Computed values

HfZrO4 in P21, -3.6% biaxial strain in the (001) plane; PBEsol; lattice constant a 4.919 Å; cell parameter along the b axis 5.000 Å; c-axis length 5.454 Å; ρ_calc 8.354 g/cm³; average nearest-neighbor distance ⟨dNN⟩ 2.025 Å; minimum distance from O to its nearest neighbors 1.982 Å
C16 Zr2Ni, -1.6% biaxial strain in the (001) plane; PBE; strain component in the direction normal to (001) 1.933 %
hcp hafnium in No. 194; optB88-vdW; lowest zone-center optical phonon frequency (negative if imaginary) 68.42 cm⁻¹
trigonal Mg4WSiO8 in No. 156; r2SCAN; mean atomic volume 11.0 Å³/atom
Mo3Sn in Pm-3n, on the lattice of Nb3Sn; LAK; N(E) within ~0.2 eV of EF 0.665 states/eV per atom
trigonal Cd2HgZn3S6 in No. 156; PBEsol; electron band mass 0.12 m0
trigonal Cd4SSe2Te in No. 156, -1.5% biaxial strain in the (0001) plane; PET-OMat-S (machine-learned potential); strain energy Es 3.243 meV per atom; ⟨σ∥⟩ (tension positive) -1.162 GPa
AlB3N4 in Imm2, at 1 GPa; PET-OMat-S+D3(BJ) (machine-learned potential); mean atomic volume 10.2 Å³/atom
cubic MoCo in No. 221; EAM (force field); mean atomic volume 13.7 Å³/atom
monoclinic V2TaTiC4 in No. 13, +0.75% biaxial strain in the (100) plane; PET-OMAD-S (machine-learned potential); strain energy Es 1.534 meV per atom; ⟨σ∥⟩ (tension positive) 3.524 GPa
monoclinic In3NiSn in No. 8; PBE; mean atomic volume 23.6 Å³/atom
rhombohedral AgAu3O2 in No. 166; PBEsol; calculated Eg^dir 1.070 eV
rhombohedral PdAu in No. 166, +2.4% biaxial strain in the (10-10) plane; PBEsol; N(E) within ~0.2 eV of EF 0.650 states/eV per atom; mean Fermi speed 5.131 10⁵ m/s; strain energy Es 10.85 meV per atom; ⟨σ∥⟩ (tension positive) 4.791 GPa
orthorhombic Mn2FeCo in No. 47, +1.5% biaxial strain in the (001) plane; LDA; longest Fe bond length in the first coordination shell 2.782 Å; strain component in the direction normal to (001) -1.135 %
orthorhombic AlB3As4 in No. 44; PET-MAD-S 1.6 (machine-learned potential) (remark: doubtful: it includes the strain energy of another functional's geometry); E_f 0.39 eV/atom
orthorhombic WMo3S8 in No. 44, +2.4% biaxial strain in the (010) plane; MACE-MPA-0+D3(BJ) (machine-learned potential); strain energy Es 21.09 meV per atom; ⟨σ∥⟩ (tension positive) 7.442 GPa
trigonal Ta3Re7 in No. 156; MACE-MPA-0 (machine-learned potential) (remark: without LO-TO splitting); top zone-centre optical mode 159 cm⁻¹
B7P3Sb4 in R3m; PET-MAD-S 1.6+D3(BJ) (machine-learned potential) (remark: without LO-TO splitting); top zone-centre optical mode 790 cm⁻¹
tetragonal Ta4N5 in No. 87; LDA (remark: doubtful: it includes the strain energy of another functional's geometry); E_f -1.73 eV/atom
tetragonal KCs3BrICl2 in No. 123, +3% shear strain between [001] and [100]; PBEsol; strain energy Es 0.425 meV per atom; τ_shear 0.101 GPa
body-centered tetragonal zinc oxide; SevenNet-l3i5 (machine-learned potential); energy relative to zinc blende 19.50 meV per atom
tetragonal Sc2BiO4Cl in No. 123; GW (G₀W₀@PBEsol); calculated Eg^dir 3.966 eV
cubic PtSi (platinum silicide) in No. 216; r2SCAN; bulk elastic modulus 135 GPa
tetragonal BaSrMo2O6 in No. 123; PET-OMat-S (machine-learned potential); bulk elastic modulus 151 GPa
AuAg2Sn in Pmm2, +1.6% biaxial strain in the (010) plane, other dimensions held; PBEsol; average nearest-neighbor distance ⟨dNN⟩ 2.887 Å; minimum distance from Au to its nearest neighbors 2.847 Å; longest Au bond length in the first coordination shell 3.114 Å
ZrTa2Mo3C6 in P2/m, +2.4% biaxial strain in the (001) plane, other dimensions held; PET-MAD-S 1.6 (machine-learned potential); strain energy Es 22.98 meV per atom; ⟨σ∥⟩ (tension positive) 13.39 GPa
orthorhombic PbAu2ZrSe4 in No. 44; PBE; ρ_calc 7.648 g/cm³; average nearest-neighbor distance ⟨dNN⟩ 2.656 Å; lattice constant a 5.239 Å; cell parameter along the b axis 5.678 Å; c-axis length 14.72 Å; ⟨dNN⟩ (Pb site, 5-fold coordination) 2.961 Å
half-Heusler LuNiSb in F-43m, +3.6% biaxial strain in the (111) plane; LDA; strain energy Es 30.36 meV per atom; ⟨σ∥⟩ (tension positive) 7.132 GPa
β-germanium nitride in No. 176, -3.6% biaxial strain in the (0001) plane; PET-OMAD-S (machine-learned potential); mean atomic volume 11.7 Å³/atom
3C-silicon carbide in No. 216; SevenNet-l3i5 (machine-learned potential); mean atomic volume 10.5 Å³/atom; vs measured: volume 10.35 Å³/atom (diffraction)
SnCuO2 in P4mm; SevenNet-l3i5 (machine-learned potential) (remark: doubtful: it includes the strain energy of another functional's geometry); E_f -0.85 eV/atom
Eu3Pt7C2 in R-3m; PBE+U; net spin moment 1.76 μB per atom